DFT results

| Crystal | Symmetry | Case | experimental value | Method | Remark | Result |
|---|---|---|---|---|---|---|
| Al1 As2 Ga2 Sb1 | Cm, monoclinic | - | - | PET-OMat-S (machine-learned potential) | - | heat of formation -0.29 eV/atom |
| Ag1 N1 Ni3 | Pm-3m, cubic | (001)-plane biaxial strain: +1.5% | - | DFT (LDA) | - | net magnetization 0.00 μ_B/atom |
| Al2 O8 P1 Sb1 | Cmmm, orthorhombic | - | - | DFT-PBEsol | - | V/N 9.1 Å3/atom |
| K3P | P63/mmc | - | - | DFT-PBEsol | - | V/N 34.3 Å3/atom |
| Ga2 Sb1 | P63/mmc, hexagonal | +2.4% strain along [0001], no Poisson relaxation | - | optB86b-vdW | - | mean density of states in a window of roughly ±0.2 eV centred on E_F 0.419 states/eV per atom |
| BaMg2S3 | P-3m1 | - | - | DFT (r2SCAN) | - | V/N 22.0 Å3/atom |
| CaIn2O4 (calcium indate) | Fd-3m, cubic | - | - | SevenNet-0+D3(BJ) (machine-learned potential) | - | V/N 14.5 Å3/atom |
| ordered Hf0.5Ti0.5O2 | P2/c, monoclinic | - | - | DD-r2SCANH | - | calculated E_g (direct) 5.226 eV |
| MgO (magnesium oxide) | P3m1, trigonal | +3.6% [1-100]/[11-20] shear strain | unstrained MgO (phase not stated): static permittivity 9.6 (single crystal, 77 K) | DFT-PBEsol | - | static ε_r 6.1 |
| RhSn2 | Fm-3m | - | RhSn2 (I4/mcm): volume 19.37 Å³/atom (diffraction) | hybrid DFT (HSE06) | - | V/N 21.0 Å3/atom |
| Ag1 Ti1 Zr2 | P42/mmc, tetragonal | - | - | PET-MAD-S 1.6 (machine-learned potential) | - | min. optical phonon freq. at Γ (imag. as negative) 87.25 cm-1 |
| Ir1 La1 P2 Ru1 | I-4m2, tetragonal | - | - | DFT-PBEsol | - | bulk modulus B 133 GPa |
| HgCd4S2Te3 | R3m | - | - | Stillinger-Weber (force field) | - | min. optical phonon freq. at Γ (imag. as negative) 31.32 cm-1 |
| Cs2AlF5 | P4/mmm | - | - | DFT-PBEsol | without LO-TO splitting | highest-frequency Γ mode without LO–TO splitting 608 cm-1 |
| Si4 Ti2 W1 Zr1 | Pm, monoclinic | - | - | PET-OMAD-S (machine-learned potential) | - | bulk modulus B 161 GPa |
| Ag5 Mg1 Sr1 | I-4m2, tetragonal | - | - | mBEEF | doubtful: it includes the strain energy of another functional's geometry | heat of formation -0.27 eV/atom |
| B11 TiAu | - | [001] axis strained uniaxially by +0.8% | - | DFT-PBEsol | without LO-TO splitting | highest-frequency Γ mode without LO–TO splitting 288 cm-1 |
| Ba3 Cu6 Mg1 Zn2 | C2/m, monoclinic | - | - | hybrid DFT (HSE06) | doubtful: it includes the strain energy of another functional's geometry | ΔH_mix relative to BaMgCu2 (R-3m) and BaZnCu2 (R-3m) 4.554 meV per atom |
| RbKIn2PbSn | Imm2 | - | - | MS-PBEl | - | heat of formation -0.23 eV/atom |
| Mg1 Pd2 Y1 | P4/mmm, tetragonal | - | - | hybrid DFT (HSE06) | - | bulk modulus B 90 GPa |
| Ir | I4/mmm | - | Ir (Fm-3m): density 22.4 g/cm³ (298 K, rounded value) | DFT (r2SCAN) | doubtful | D_calc 21.63 g/cm³; avg. NN distance r_NN 2.653 Å |
| ordered Mg0.8Zn0.2Se | R3m, rhombohedral | - | - | r2SCAN+D4 | - | mean clamped-ion dielectric constant 4.638; isotropically averaged refractive index n(λ → ∞) 2.154; n_e − n_o -0.033 |
| As1 Bi4 Ga3 In2 | R3m, rhombohedral | - | - | HSE12s | - | mean density of states in a window of roughly ±0.2 eV centred on E_F 0.077 states/eV per atom |
| Sc3Pd2Pt | P4/mmm | - | - | DFT-PBEsol | - | heat of formation -1.01 eV/atom |
| NbAs (niobium arsenide) | I41md, tetragonal | (100)-plane biaxial strain: -2.4% | - | hybrid DFT (HSE06) | - | E_strained − E_unstrained 18.39 meV per atom; ⟨σ_∥⟩ (tension positive) -6.825 GPa |
| Au2 P1 Rb1 S4 | I222, orthorhombic | - | - | DFT-PBEsol | - | hole effective mass m_h* harmonically averaged over directions 0.557 m_e; Hill shear modulus 7.11 GPa; Young's modulus (Voigt–Reuss–Hill average) 18.91 GPa; Poisson's ratio ν_H in the Hill approximation 0.330; polycrystalline longitudinal sound velocity 2.304 km s⁻¹ |
| Ga3 Si1 Y6 Zn2 | I4mm, tetragonal | cell parameters taken from Mg2Y6Ga3Si | - | DFT-PBEsol | without LO-TO splitting | highest-frequency Γ mode without LO–TO splitting 224 cm-1 |
| Cs1 H2 K4 Rb1 Te2 | I4/mmm, tetragonal | [110] axis strained uniaxially by -3% | - | hybrid DFT (HSE06) | - | calculated VBM–CBM gap 3.14 eV |
| Co1 Ni1 Si2 Zr1 | I-4m2, tetragonal | [001] axis strained uniaxially by +2% | - | DFT-PBEsol | - | min. optical phonon freq. at Γ (imag. as negative) 174.8 cm-1 |
| Au4 H4 S3 Se1 | Cm, monoclinic | (100)-plane biaxial strain: -2.4% | - | r2SCAN+D3(BJ) | - | length of lattice vector a 12.24 Å; unit-cell edge length b 6.854 Å; cell length c 6.057 Å; D_calc 7.244 g/cm³; avg. NN distance r_NN 1.696 Å; smallest first-neighbour distance of gold 2.310 Å |
| Ba1 Ca1 O6 Ra1 Se1 | F-43m, cubic | - | - | PET-MAD-S 1.6 (machine-learned potential) | - | bulk modulus B 118 GPa |
| Ag1 In1 S5 Zn3 | P1, triclinic | external pressure of 1 GPa | - | DFT (r2SCAN) | - | largest In–ligand distance in the first coordination shell 2.501 Å; relative volume change -1.359 % |